Calculated properties

LDA gives Ca2HfRuO6 (I4/m) (on the lattice of Sr2HfRuO6) an electronic density of states near the Fermi level (within about 0.2 eV) of 0.308 states/eV per atom, a spin polarization P close to the Fermi level of -89.17 % and a largest local spin magnetic moment μ$_{spin}$ of 1.343 μB.
LDA gives SrMgTi2O6 (I-42m) a calculated VBM–CBM gap of 2.24 eV.
SevenNet-0 (machine-learned potential) gives Na$_{3}$OI (Pm-3m) a volume of 21.2 A^3/atom.
r2SCAN gives NbWTi2O8 (Immm) (+1.5% uniaxial strain along [100]) a longest Ti–neighbour distance in the first coordination sphere of 1.995 angstrom and a mean ε$_{trans}$ of -0.472 %.
PBE+D3(BJ) predicts that the gallium tantalum telluride GaTaTe$_{4}$ (P2/m) (fixed GaVTe$_{4}$ cell) has an average nearest-neighbour interatomic distance of 2.777 angstrom and a ⟨d$_{NN}$⟩ (Ta site, 6-fold coordination) of 2.767 angstrom.
LDA predicts that the cesium lead magnesium bromide Cs$_{2}$PbMgBr$_{6}$ (Pmm2) (remark: without LO-TO splitting) has a highest optical phonon frequency at Γ of 307 cm-1.
r2SCAN+D4 predicts that the strontium magnesium oxide SrMgO$_{2}$ (Pnma) has an effective mass of electrons of 0.38 m₀.
HSE06@PBE predicts that CdZn3Se4 (P3m1) has a calculated direct band gap of 1.657 eV. When CdZn3Se4 (alloy, F-43m) is measured, the band gap is 2.46 eV (film, 15 K, photoluminescence).
PET-OMat-S (machine-learned potential) predicts that the thallium aluminum phosphide TlAl$_{2}$P$_{3}$ (I-4m2) has a C$_{44}$ of 49.97 GPa, a Hill-averaged Poisson ratio of 0.270, a longitudinal sound velocity v$_{l}$ (polycrystalline) of 5.298 km/s, a polycrystalline transverse sound velocity of 2.972 km/s and a Θ$_{D}$ (elastic) of 346.2 K.
MEAM (force field) gives PtCu intermetallic (P4mm) (uniaxially strained by -4.5% along [100]) an E$_{strain}$ of 16.00 meV atom⁻¹ and an applied uniaxial stress (σ > 0 for tension) of -9.219 GPa.
LDA predicts that the vanadium tin selenide VSnSe$_{4}$ (P3m1) has an electronic density of states near the Fermi level (within about 0.2 eV) of 0.440 states/eV per atom, a spin polarization P close to the Fermi level of 67.36 % and a largest local spin magnetic moment μ$_{spin}$ of 1.173 μB.
r2SCAN gives In$_{4}$SiO$_{8}$ (C2/m) (external pressure of 1.5 GPa) (remark: doubtful) a m$_{h}$* (harmonic average over directions) of 3.866 m₀.
SevenNet-l3i5 (machine-learned potential) predicts that MoCo$_{2}$Al intermetallic (P4/mmm) has a volume of 12.5 A^3/atom.
PET-MAD-S 1.6 (machine-learned potential) predicts that ordered Zr$_{0.25}$Ti$_{0.75}$Si$_{0.5}$Ge$_{0.5}$ (Pmmm) has a lowest Γ-point phonon frequency excluding acoustic modes (imaginary reported as negative) of -52.56 cm-1.
HSE06 gives Sc$_{2}$CaSi$_{2}$O$_{8}$ (P-3c1) (biaxially strained by -2.4% in the (0001) plane) a calculated VBM–CBM gap of 6.33 eV.
PBE+U gives CaCo3VO8 (R-3m) an a-axis length of 5.649 angstrom and a unit cell dimension c of 16.62 angstrom.
PET-OMAD-S (machine-learned potential) gives the titanium tin sulfide TiSnS$_{4}$ (Imma) a B$_{0}$ of 42 GPa.
PET-OMAD-S (machine-learned potential) gives the yttrium scandium indium nitride Y$_{3}$Sc$_{2}$InN$_{6}$ (P3m1) (remark: without LO-TO splitting) a highest optical phonon frequency at Γ of 596 cm-1.
GFN1-xTB (tight binding) predicts that CuPt-ordered Ga2PAs (R3m) (-1.5% biaxial strain in the (11-20) plane) has a lowest Γ-point phonon frequency excluding acoustic modes (imaginary reported as negative) of 55.89 cm-1.
MACE-MPA-0 (machine-learned potential) gives a two-dimensional crystal of hafnium tin sulfide HfSnS$_{4}$ an in-plane ⟨Y$_{2D}$⟩ of 64.75 N/m.
r2SCAN gives the tungsten oxide WO$_{3}$ (P-42$_{1}$m) (biaxially strained by +1.2% in the (001) plane) an out-of-plane strain ε$_{⊥}$ for the (001) orientation of -1.660 %.
LAK gives kotulskite (PdTe) (P63/mmc) a volume of 23.3 A^3/atom. Experimentally, PdTe (P63/mmc) has a volume of 21.17 Å³/atom (diffraction).
PBEsol predicts that EuGeN$_{2}$ (P3m1) (biaxially strained by -2% in the (0001) plane) has a magnetic moment per atom of 1.68 μ_B/atom.
GW (G₀W₀@PBE) predicts that wurtzite LiF (P6$_{3}$mc) (biaxially strained by +2% in the (0001) plane) has a calculated VBM–CBM gap of 11.81 eV. Measurements on unstrained LiF (Fm-3m) find a band gap of 13.6 eV (direct, at zone centre).
LDA gives NaGeI$_{3}$ (P2$_{1}$/m) (remark: doubtful) a m$_{h}$* (harmonic average over directions) of 1.391 m₀.
PBE predicts that ZnSiN2 (R-3m) has a m$_{h}$* (harmonic average over directions) of 0.676 m₀.
PBE predicts that LiAgTa2O6 (R32) (+3% biaxial strain in the (0001) plane) has an E$_{strain}$ of 13.74 meV atom⁻¹ and a mean biaxial stress (tension positive) of 6.030 GPa.
PBEsol gives the yttrium scandium tantalum oxide YScTa$_{2}$O$_{8}$ (P2) (biaxially strained by -0.75% in the (010) plane) an E$_{strain}$ of 1.476 meV atom⁻¹ and a mean biaxial stress (tension positive) of -2.473 GPa.
SCAN gives the cerium bismuth oxide Ce$_{2}$BiO$_{2}$ (I4/mmm) a spin polarization P close to the Fermi level of 73.54 % and a largest local spin magnetic moment μ$_{spin}$ of 0.695 μB.
PBE gives Ti$_{2}$Ta$_{2}$Co$_{5}$Ni intermetallic (P4/mmm) a heat of formation of -0.22 eV/atom.
RPBE predicts that B2 AgLi has a Hill-averaged Poisson ratio of 0.339.
PBEsol predicts that the zirconium niobium molybdenum nitride ZrNb$_{2}$MoN$_{4}$ (P2/m) (uniaxially strained by +0.8% along [010]) has an a-axis length of 5.043 angstrom, a lattice parameter b of 2.953 angstrom, a unit cell dimension c of 5.790 angstrom, a crystal density of 8.263 g/cm³, an average nearest-neighbour interatomic distance of 2.200 angstrom and a shortest N–X distance (X in the first shell) of 2.171 angstrom.